According to r²SCAN0, Cs2KAlCl6 (Fm-3m) has a volume of 30 Å³/atom.
At the LDA level, YInGa2N4 (P3m1) shows a volume of 14 Å³/atom.
According to PBEsol, In3GaAlP5 (Imm2, No. 44) has a volume of 23 Å³/atom.
According to r²SCAN, Pb2AsI (R3m, No. 160) has a volume of 34 Å³/atom.
At the PET-OMAD-S (machine-learned potential) level, Be4CdS5 (I-4m2) shows a volume of 16 Å³/atom.
At the r²SCAN level, Sr2ScPO6 (Fm-3m, No. 225) shows a volume of 11 Å³/atom.
At the PBEsol level, Cu10SnGe (C2/m) (at 1.5 GPa) shows a volume of 12 Å³/atom.
At the r²SCAN level, Mg5ZnS2Te4 (P3m1, No. 156) shows a volume of 29 Å³/atom.
At the MS1 level, SrPbTe2 (R-3m, No. 166) shows a volume of 37 Å³/atom.
According to PBEsol, SrAg2Se2 (I4/mmm, No. 139) has a volume of 23 Å³/atom.
At the r²SCAN+SOC level, Co4Ni4AsP3 (I4mm, No. 107) (under 5 GPa) shows a volume of 11 Å³/atom.
At the r²SCAN level, LiZrBi (P4/nmm) shows a volume of 25 Å³/atom.
At the HSE12s level, InGa5BSb7 (R3m, No. 160) shows a volume of 28 Å³/atom.
According to r²SCAN, Zn4STe3 (Amm2) has a volume of 26 Å³/atom.
Measurements on Ca3NBi (Pm-3m) find a volume of 23.36 Å³/atom (diffraction). At the HSE06 level, Ca3NBi (P63/mmc, No. 194) shows a volume of 25 Å³/atom.
According to r²SCAN+SOC, GaAl2BAs4 (R3m) has a volume of 21 Å³/atom.